Computed values

SevenNet-l3i5 (machine-learned potential) run on NiCoGeSi (space group P21), -0.8% (001) biaxial strain finished: volume = 11.9 Å³/atom
HSE06@PBE run on Ga2AlBN4 (space group P3m1), at 4 GPa finished: calculated smallest direct gap = 4.548 eV
DFT-r2SCAN run on ScInBi2O6 (space group R3), +4.5% shear strain between [0001] and [11-20] finished: energy relative to the unstrained cell = 3.387 meV/atom, shear stress = 1.732 GPa
HSE06+D3(BJ) run on 2H-copper gallium oxide (space group P63/mmc), (0001) in-plane biaxial strain of +1.6%, no out-of-plane cell relaxation finished: calculated smallest direct gap = 3.353 eV; vs expt.: unstrained CuGaO2 (Pna21): band gap 1.47 eV (powder, diffuse reflectance absorption edge)
SevenNet-0 (machine-learned potential) run on RuCo3Si4 (space group R3), +0.5% uniaxial strain along [1-100] finished: volume = 11.5 Å³/atom
WC run on iridium zinc boride (Ir2ZnB2) (space group I4/mmm), -1.2% (001) biaxial strain finished: energy relative to the unstrained cell = 3.768 meV/atom
PET-OMAD-S (machine-learned potential) run on Nb4VC5 (space group R-3m) finished: bulk modulus = 274 GPa
DFT-r2SCAN run on orthorhombic platinum monogermanide finished: density = 13.53 g/cm³, mean distance to the nearest neighbour = 2.485 Å, lattice constant a = 5.777 Å, lattice constant b = 3.705 Å, lattice constant c = 6.141 Å, mean distance from the Pt site to its 10 nearest neighbours = 2.752 Å; vs expt.: a = 5.719, b = 3.697, c = 6.084 Å (diffraction, on the paper's own axes)
DFT-r2SCAN run on tungsten titanium ruthenium oxide (WTiRu2O8) (space group P2/m), uniaxial strain ε = -1.5% along [001] finished: longest distance from Ti to its first shell of neighbours = 1.994 Å, mean transverse strain = 0.605 %
DFT-r2SCAN run on ordered Hf0.5Zr0.5Ta0.5Nb0.5O4 (space group Cmm2), +3% strain along [100], no Poisson relaxation (remark: doubtful) finished: density of states within about 0.4 eV of the Fermi level = 0.501 states/eV per atom
PET-MAD-S 1.6+D3(BJ) (machine-learned potential) run on Zn4SeTe3 (space group R3m) finished: energy of formation = -0.62 eV/atom
HSE06@PBE run on ordered Ge0.5Si0.5O2 (space group Pmn21) finished: calculated smallest direct gap = 4.861 eV
CHGNet 0.3.0 (machine-learned potential) run on Ni-Cu compound NiCu (space group C2/m), +2.4% strain along [010], no Poisson relaxation finished: energy relative to the unstrained cell = 4.637 meV/atom, uniaxial stress, positive in tension = 5.373 GPa
PBE+U run on Bi2CrNiO6 (space group C2/c) finished: largest spin moment on one atom = 2.280 μB
PET-OMAD-S (machine-learned potential) run on ruthenium aluminum boride (RuAl2B6) (space group R-3m), ordered R-3m structure with 58% unlike-atom pairs finished: volume = 8.4 Å³/atom
r2SCAN+D3(BJ)-ATM run on AsTaBr8 (space group P2/m) finished: volume = 30.1 Å³/atom